Computed values

Crystal  Space group  Case  experiment  Method  Remark  Result
rutile magnesium difluoride  -  +1.6% uniaxial strain along [110]  unstrained MgF2 (P42/mnm): volume = 10.87 Å³/atom (diffraction)  PET-OMAD-S (machine-learned potential)  -  volume 11.1 Å³/atom
PdNi2  P-3m1  +2% uniaxial strain along [0001]  -  DFT (PBEsol)  doubtful: the run may have ended in a false, metastable or unconverged electronic or spin state  density of states within about 0.2 eV of the Fermi energy 1.238 states/eV per atom; average vF 2.721 10⁵ m/s; highest spin moment of any atom 0.000 μB; strain energy per atom 9.651 meV/atom; uniaxial tensile stress (negative in compression) 35.78 GPa
GeHfCSn  R3m, No. 160  -  -  rev-vdW-DF2  -  ΔHf 0.19 eV/atom
AgHg  P213  -  -  rev-vdW-DF2  doubtful: it includes the strain energy of another functional's geometry  ΔHf 0.07 eV/atom